Simulation summary

r2SCAN run on Co20Al3B6 in Fm-3m finished: B_0 = 219 GPa
r2SCAN+D4 run on TeSe₂ in P-3m1, no. 164, spin-unpolarized finished: shear modulus = 17.9 GPa, elastic modulus = 44.5 GPa
the study of doping limits (r2SCAN, against HSE06's band edges) run on HfSnO₄ in Cmmm, no. 65 finished: CBM energy minus n-type Fermi-level pinning energy = -0.45 eV, p-type doping limit above the VBM = 0.67 eV
HSE06 run on ZnNiGeO₄ in P4₁22, no. 91 finished: magnetization M = 0.00 Bohr magnetons per atom
r2SCAN+rVV10 run on (100) YCu₂Te₃ surface in C2/m, no. 12 finished: work function = 5.55 eV
r2SCAN run on Nb4CrSi3 in I4/mcm, (100) surface finished: work function = 4.40 eV
the study of adsorption in HSE06+D4 (starting from r2SCAN's structures) run on (001) SrGaN surface in P4/nmm, no. 129, slab: large finished: adsorption energy of hydrogen from HSE06 with the D4 dispersion correction = -0.66 eV
r2SCAN+rVV10 run on Ge3Te4 in R-3m, (0001) surface finished: work function = 4.92 eV
r2SCAN run on DyCo₄In in F-43m, no. 216 finished: E_form = -0.12 eV atom⁻¹
r2SCAN run on TiTa₂AlC₂ in P6₃/mmc, no. 194 finished: shear modulus = 153 GPa, elastic modulus = 371 GPa
an estimate of Ce³⁺'s light (r2SCAN+U ΔSCF and a learned potential's force constants, scaled to measurement) run on SrLaAl₃O₇ in Cmm2, no. 35 finished: est. Ce(III) 5d-to-4f transition energy in emission = 3.35 eV
the study of adsorption in HSE06 (starting from r2SCAN's structures) run on (105) Pd₃Cu₂ surface in P4/mmm, no. 123 finished: HSE06 adsorption energy of H = -0.62 eV, E_ads of CO (HSE06) = -1.964 eV, HSE06 adsorption energy difference E_ads(H) − E_ads(CO) = 1.35 eV
band alignment in G0W0 (on r2SCAN's bands) run on (100) Zn₂AlO₂N surface in Cmc2₁, no. 36 finished: E_vac − E_VBM at the G0W0 level = 7.28 eV, depth of the G0W0 conduction band minimum below the vacuum level at the most stable surface = 3.36 eV
HSE06 run on farringtonite Mg3(PO4)2 in P21/c finished: mean atomic volume = 12.3 Å3/atom [measured: volume = 10.99 Å³/atom (diffraction)]
r2SCAN run on NbPdGe in Pnma, no. 62 finished: mean atomic volume = 15.9 Å3/atom
r2SCAN run on VNiAl in P4mm, no. 99 finished: density = 5.97 g/cc, E_compound − E_competing phases = 96 meV atom⁻¹, energy of cohesion = 4.67 eV atom⁻¹, N(E_F) = 0.45 per eV per atom
r2SCAN+rVV10 run on ZrSnI₆ in P-31c, no. 163 finished: E_form = -0.88 eV atom⁻¹
HSE06 run on thortveitite-type Mg2As2O7 in C2/m finished: mean atomic volume = 11.8 Å3/atom [measured: volume = 11.77 Å³/atom (diffraction)]
r2SCAN run on NaAgO in I4/mmm, no. 139 finished: theoretical band gap E_g = 1.58 eV
r2SCAN run on Sm3Cu4Sn4 in Immm (remark: 4f levels left out) finished: theoretical band gap E_g = 0.00 eV
r2SCAN+rVV10 run on (331) Sc₂Al₃ surface in Fdd2, no. 43 finished: surface energy = 1.58 J/m2
the study of adsorption in HSE06 (starting from r2SCAN's structures) run on HfZr3N4 in Cmmm, (201) surface finished: HSE06 adsorption energy of H = -0.41 eV, HSE06 adsorption energy of Cl = -2.39 eV, ΔΔE_ads(H − Cl) from HSE06 hybrid DFT = 1.98 eV
HSE06 run on Ga₃AlO₆ in P-1, no. 2 finished: magnetization M = 0.00 Bohr magnetons per atom
r2SCAN+rVV10 run on (100) BaBi₂O₄ surface in C2/m, no. 12 finished: electron affinity at the semilocal level = 1.82 eV, semilocal IP = 4.86 eV